{"compound": "monoclinic VMo3SSe7", "space_group": "Pm, monoclinic", "method": "r2SCAN+D3(BJ)", "atomic volume [Å³/atom]": 20.0}
{"compound": "TeI4", "space_group": "I41/amd", "system": "+2.4% biaxial strain in the (001) plane", "method": "rev-vdW-DF2", "atomic volume [Å³/atom]": 43.0}
{"compound": "monoclinic carbon tetrafluoride", "space_group": "C2/c, monoclinic", "method": "LDA", "atomic volume [Å³/atom]": 10.9, "experiment": "volume 13.32 Å³/atom (diffraction)"}
{"compound": "tetragonal divanadium nitride", "space_group": "P4_2/mnm, tetragonal", "method": "r2SCAN-L", "atomic volume [Å³/atom]": 10.7}